When Heusler MnRu<sub>2</sub>Si is calculated with r2SCAN, the one-dimensional r.m.s. amplitude of vibration of ruthenium atoms at 0 K is 0.031 Å, the one-dimensional r.m.s. amplitude of vibration of manganese atoms at 0 K is 0.036 Å and the one-dimensional r.m.s. amplitude of vibration of silicon atoms at 0 K is 0.046 Å. When KFe2Se3 [Cmcm] is calculated with r2SCAN and HSE06, the high-frequency dielectric constant is 6.12, the lattice contribution to the permittivity ε<sub>latt</sub> is 5.36, the index of refraction (n) is 2.47, the birefringence is 0.589, the sub-bandgap reflectance is 0.180 and the α<sub>e</sub> is 23.5 Å³ per formula unit. When triclinic Nb<sub>4</sub>Li<sub>3</sub>O<sub>12</sub> [#1] is calculated with r2SCAN and HSE06, the maximum longitudinal piezoelectric coefficient e<sub>33</sub>* is 5.06 C m⁻², the maximum d<sub>33</sub> over all directions is 50.0 pC/N, the maximum shear piezoelectric coefficient d is 107 pC/N, the absolute hydrostatic piezoelectric constant d<sub>h</sub> is 10.6 pC/N, the maximum longitudinal piezoelectric voltage coefficient is 92.5 mV m/N and the square of the maximum thickness-mode electromechanical coupling factor is 36.1 %. When hexagonal Rh<sub>6</sub>MgP<sub>4</sub> [#187] is calculated with r2SCAN, the a-axis resistivity at 300 K is 100 micro-ohm cm and the resistivity ρ<sub>c</sub> at T = 300 K is 100 micro-ohm cm. We ran HSE06 on ZrGeO4 [I41/amd] and found that its high-frequency dielectric constant is 3.91, its index of refraction (n) is 1.98, its birefringence is 0.090, its sub-bandgap reflectance is 0.108 and its α<sub>e</sub> is 8.31 Å³ per formula unit. We ran r2SCAN+rVV10 on orthorhombic WO<sub>2</sub>F<sub>2</sub> [#63] and found that its vibrational free energy at 50 K is 70 meV per atom, its vibrational free energy at 100 K is 69 meV per atom, its vibrational free energy at 200 K is 58 meV per atom, its vibrational free energy at 298 K is 40 meV per atom, its vibrational free energy at 600 K is -50 meV per atom and its vibrational free energy at 1000 K is -224 meV per atom. When SnS2 [R-3m] is calculated with r2SCAN and r2SCAN+rVV10, the high-frequency dielectric constant is 6.39, the lattice contribution to the permittivity ε<sub>latt</sub> is 6.22, the index of refraction (n) is 2.53, the birefringence is 0.538, the sub-bandgap reflectance is 0.187 and the α<sub>e</sub> is 10.7 Å³ per formula unit. Experiment gives SnS2 (CdI2 type, P-3m1) a size of the birefringence of 0.69 (single crystal, at 690 nm). Experiment gives SnS2 (P-3m1) an electronic permittivity of 5.7 (along c) and a refractive index of 2.85 (in the basal plane). We ran r2SCAN+SOC on electrons in pseudocubic Si<sub>3</sub>P<sub>4</sub> [#215] (remark: The undoped crystal's own electrons and holes change the coefficient by 10 μV/K or more up to 10¹⁸ per cm³ at 600 K and up to 10¹⁹ at 900 K, and the second set's often at heavier doping and lower temperature too. Those values hang on the gap, and on giving electrons and holes the same relaxation time. r2SCAN usually makes a gap too narrow. HSE06 gives these bands a gap of 1.02 eV) and found that its thermoelectric power at 300 K and a carrier density of 1e+18 cm⁻³ is -494 μV/K, its thermoelectric power at 300 K and a carrier density of 1e+19 cm⁻³ is -298 μV/K, its thermoelectric power at 300 K and a carrier density of 1e+20 cm⁻³ is -123 μV/K and its thermoelectric power at 300 K and a carrier density of 1e+21 cm⁻³ is -36 μV/K.